## ScCo2P in Fm-3m
r²SCAN+rVV10 results
magnetic moment: 0.50 μ_B/atom

## Eu2O2I in I4/mmm
DFT (PBE) results
maximum atomic magnetic moment μ_max: 6.28 μB
magnetisation μ0M: 1.30 T
Fermi-level spin polarization magnitude: 100 %
energy by which FM order is favored over the best competing order: 1 meV per magnetic atom

## K2PdCl4 in P4/mmm
r²SCAN+rVV10 results
magnetic moment: 0.00 μ_B/atom

## CePtSn in Cmc21
r2SCAN meta-GGA results
E_form: -1.06 eV atom⁻¹

## WOCl4 in I4
r2SCAN meta-GGA results
V/N: 25.2 Å3/atom
observed: volume = 23.94 Å³/atom (diffraction)

## KZrS2 in R-3m
r2SCAN meta-GGA results
E_form: -1.76 eV atom⁻¹

## Ba2RhSb2 in Ibam
r²SCAN+rVV10 results
theoretical density: 5.95 g/cm³
energy relative to competing phases: 162 meV per atom
E_coh: 4.06 eV atom⁻¹
total density of states (TDOS) at EF: 0.81 per eV per atom

## TaAuZn in F-43m
r2SCAN meta-GGA results
V/N: 18.6 Å3/atom

## IrPS in P213
r2SCAN meta-GGA results
magnetic moment: 0.00 μ_B/atom

## LiIO3 in R-3
r²SCAN+rVV10 results
V/N: 13.7 Å3/atom
observed: LiIO3 (P42/n): volume = 14.76 Å³/atom (diffraction)

## Ce3Pt2 in R-3
r2SCAN meta-GGA results
calculated energy band gap: 0.00 eV

## Tl2HgSb2Te5 in R3m
HSE06 hybrid DFT results
calculated energy band gap: 0.34 eV